First-principles data

Within HSE06 on r2SCAN geometries, a Zn atom (bonded to 4 O; 2.62 Å from the defect) at interstitial H (charge -1; as a hydroxyl; nearest metals In at 2.5 Å, Ga at 2.5 Å, Ga at 2.6 Å, Zn at 2.6 Å and In at 3.1 Å) in low-density amorphous InGaZnO4 (5.53 g/cm³) (remark: such values missed their lab check; a learned potential made the glass; metals trap two of the electrons, and in HSE06 such forms are almost never as stable as charge +1; includes a lasting rearrangement of the glass) is found to have a quadrupole coupling C_Q of ⁶⁷Zn of 24.9 MHz.

The reaction Si-O + H2O → Si-OH + H-O of one molecule with one Si-O bond in low-k organosilicate glass (SiCOH) with a 1:3 CH3:Si ratio (Si30C10O55H30 supercell) (one site selected for low final-state energy, d(Si–O) = 1.63 Å, ∠Si–O–Si = 151°, attacked Si with 3 O and 1 C neighbors, leaving O with 2 Si) was studied in rev-vdW-DF2 on r2SCAN+rVV10 geometries (remark: the same calculation in r2SCAN+rVV10 missed its lab check on reaction energies; the glass is a bond-switching model), where its reaction energy (from the free gas and the empty glass, negative if favourable) equals -0.74 eV.

the gas-phase reaction SiCl3Br → SiCl3 + Br was studied in PBE0-D3(BJ), where its Si-Br distance to the leaving ligand in the reactant equals 2.184 Å, its total Wiberg-Mayer bond order to the leaving ligand equals 0.94, its relaxed force constant of the bond that breaks equals 249 N/m, its Bader charge on the leaving ligand in the reactant equals -0.67 e and its electronic dissociation energy to unrelaxed fragments equals 389 kJ/mol.

MoO2I2 adsorbed on Mo(321) precovered with 5.4 Al per nm² (1.11 nm² cell) was studied in r2SCAN+rVV10//rev-vdW-DF2 (remark: the same calculation in rev-vdW-DF2 missed its lab check on clean surfaces; it may split as it lands), where its adsorption energy (negative if bound) equals -6.26 eV and its change in adsorption energy from the clean surface (positive if weaker) equals 1.55 eV.

monoclinic HfO2 (P21/c) alloyed with Ti at 6.25% of the metal sites (epitaxially strained to the (001) plane of the polar phase at +3% biaxial strain, in its own lowest-energy orientation, single Hf30Ti2O64 SQS) was studied in r²SCAN (remark: not checked against measurements), where its mean static permittivity (at fixed strain) equals 19.5, its static permittivity normal to the film (at fixed strain, with its long axis in the film's plane and its twofold axis in the film's plane) equals 22.0, its mean optical permittivity equals 4.65, its lowest principal static permittivity (at fixed strain) equals 16.0, its middle principal static permittivity (at fixed strain) equals 20.3 and its highest principal static permittivity (at fixed strain) equals 22.3.

Within B2GP-PLYP-D3(BJ)//ωB97X-D3(BJ), the gas-phase dissociation HfF4(NCMe) → HfF4 + MeCN (NCMe: acetonitrile) (remark: not checked against measurements) is found to have a bond dissociation energy at 0 K of 0.87 eV.

Within ωB97M-V//ωB97X-D3(BJ), gaseous SiH2(NHMe2) (name: (dimethylamine)dihydridosilicon) (remark: not checked against measurements) is found to have a vertical ionization energy of 7.39 eV and an adiabatic ionization energy of 6.80 eV.

Within scalar-relativistic r2SCAN, an isolated pair of neutral H and I atoms (lowest electronic state found, spin-unrestricted) is found to have an expectation value of S² (0.6 Å apart) of 0.00, an expectation value of S² (0.7 Å apart) of 0.00, an expectation value of S² (0.8 Å apart) of 0.00, an expectation value of S² (0.9 Å apart) of 0.00, an expectation value of S² (1 Å apart) of 0.00 and an expectation value of S² (1.1 Å apart) of 0.00.

AlMe2Cl adsorbed on bare Si(100), with buckled dimers (p(2×2)) (coverage 0.85 per nm², intact) was studied in r2SCAN+rVV10 (remark: partly dissociated, with a bond stretched by over 18%; at best metastable, as a reacted form is lower in r2SCAN+rVV10), where its shortest bond from adsorbate Al to surface Si equals 2.50 Å, its shortest bond from adsorbate Cl to surface Si equals 2.20 Å, its largest change in Al-Cl bond length on adsorption equals 0.399 Å and its largest change in Al-C bond length on adsorption equals 0.012 Å.

Within B2GP-PLYP-D3(BJ)//ωB97X-D3(BJ), the gas-phase ion-pair formation e⁻ + ZnCl(OMe) → ZnCl⁻ + OCH3⁺ (rearranged) + e⁻ (remark: not checked against measurements) is found to have a thermochemical threshold energy at 0 K of 8.56 eV.

the reaction ReI2(g) + e⁻ → ReI(g) + I⁻(g) was studied in CCSD(T)//ωB97X-D3(BJ) (remark: not checked against measurements; a ground state's spin is unsure), where its thermochemical threshold energy at 0 K equals 0.34 eV.

Within r²SCAN, the TiC(110) surface in No. 225 (15.3 Å thick slab, relaxed (1×1) surface cell, cleaved between planes 1.53 Å apart, both surfaces terminated by Ti and C, C atom 1.46 Å below the topmost atom) is found to have an outward displacement from the bulk site of 0.06 Å, a lateral displacement from the bulk site of 0.00 Å, a Bader charge of -1.82 e and a shortest C-Ti distance of 2.025 Å.

Within HSE06 on r2SCAN geometries, the 84 O atoms in a-In–Ga–Zn–O with cation ratio In:Ga:Zn = 1:1:4 (pristine, quenched model 2) (remark: such values missed their lab check; a learned potential made the glass) is found to have a mean size of the quadrupole coupling C_Q of ¹⁷O (over all) of 3.09 MHz, a mean size of the quadrupole coupling C_Q of ¹⁷O (over the 22 bonded to 3 metals) of 4.55 MHz and a mean size of the quadrupole coupling C_Q of ¹⁷O (over the 62 bonded to 4 metals) of 2.57 MHz.

Within RPBE on r2SCAN geometries, Cu diffusing by the vacancy mechanism in NbC in No. 225 (substituting for Nb, as a complex with a vacant Nb site) (remark: not checked against measurements; the ideal crystal is unstable in this method) is found to have a solute-vacancy binding energy (positive if they attract) of -0.05 eV.

Within RPBE, AlAgLi2 in No. 216 is found to have a lattice constant a of 6.3873 Å. As measured, it has a = 6.35 Å.

A free-standing 0.59 nm thick (101) film of MoSi2 in I4/mmm (6 atomic layers, both faces Si-terminated and cut 0.99 Å above the next Mo layer) was studied in r²SCAN (remark: not checked against measurements), where its excess energy over the bulk crystal (0 K) equals 0.664 eV/atom and its excess energy per nominal surface area (0 K) equals 2.36 J/m².

Within r2SCAN-D4/SMD//B3LYP-D4 with no outer waters, the aqueous conversion of [WO(O2)(OH)2(H2O)2] (distorted pentagonal bipyramidal, singlet, ligand bound by 2 O) to [WO(O2)(OH)2(H2O)] (octahedral, singlet, ligand bound by 2 O) (balanced by liquid water; ligand, in any protonation state: peroxide) (remark: not checked against measurements) is found to have a standard Gibbs energy change at 25 °C of 4.8 kJ/mol.

Within optB88-vdW//rev-vdW-DF2, the reaction CH3C(CH3)N* → CH3CN* + CH3* on N/Ti-terminated TiN(100) (remark: the same calculation in rev-vdW-DF2 missed its lab check) is found to have an activation barrier from the adsorbed reactant of 1.41 eV.

Within dielectric-dependent range-separated hybrid r2SCAN, an adatom of H on free-standing monolayer WS2 (2H) under 2% biaxial compression (remark: such values missed their lab check) is found to have a transition level above valence band (0/-1) of 2.35 eV, a transition level below conduction band (0/-1) of 0.77 eV and a transition level relative to the vacuum level (0/-1) of -4.01 eV.

Within harmonic transition-state theory on optB88-vdW//rev-vdW-DF2, the RuCl4* + Zn* → RuCl3* + ZnCl* step on the (0001) surface of Ru (remark: the same calculation in rev-vdW-DF2 missed its lab check on barriers; the saddle is only one stage's, and another may be higher; a lower path, on which other bonds change too, may exist; DFT didn't follow the whole path) is found to have a log10 of the forward rate constant in s⁻¹ (200 °C, per site at unit coverages) of 5.4, a log10 of the forward rate constant in s⁻¹ (300 °C, per site at unit coverages) of 6.9, a log10 of the forward rate constant in s⁻¹ (400 °C, per site at unit coverages) of 7.9 and a log10 of the backward rate constant in s⁻¹ (300 °C, per site at unit coverages) of 9.2.

Within r2SCAN with HSE06 band edges, the point defect Ge_{Zr} in ordered Hf0.5Zr0.5O2 in No. 2 (chemically ordered alloy) is found to have a lowest stable charge of -2 e.

Within r²SCAN, interstitial H in amorphous In-Ga-Zn-O with an In:Ga:Zn atomic ratio of 2:3:1 (hydroxyl on Ga and Zn (O–metal distances 1.95 and 2.01 Å in that order), charge -1, closest O to H outside the hydroxyl at 1.88 Å) (remark: a learned potential made the glass; this method's wavenumbers just missed their lab check) is found to have a harmonic O-H stretch wavenumber of 3391 cm-1, a O-H bond length of 0.982 Å and a Bader charge of H of 0.61 e.

Within HSE06 ΔSCF on r2SCAN+rVV10 geometries, an O atom (in Cl3MoO; bonded to Mo) of the adsorbed product of the step O-H* + MoOCl4 → O-MoOCl3* + HCl on HfO2(-111) (monoclinic, hydroxylated, 2.3 terminal OH nm⁻² + 2.3 bridging OH nm⁻²) (surface concentration Γ = 0.76 nm⁻²) (remark: its lab check passed, but had no case like this; the product may have lower forms; less sure, as electrons probably drifted into a level that the hole pulls down) is found to have a core-level O 1s binding energy (from the vacuum level of the adsorbate-free surface, calibrated to one measured line) of 536.24 eV and a core-level O 1s binding-energy shift (relative to the substrate's own line) of 1.04 eV.

Within r²SCAN, the coincidence interface of Al-terminated θ-CuAl2(001) with two sheets of graphene (matched at 3:20 surface cells, rotated by 15°, graphene strained by 3.5% and -0.4%) (remark: not checked against measurements; an idealized interface; the partner is strained, as a thick film wouldn't be; a lower structure may exist) is found to have a work of cleaving inside the CuAl2, leaving its interfacial layer attached of 2.06 J/m².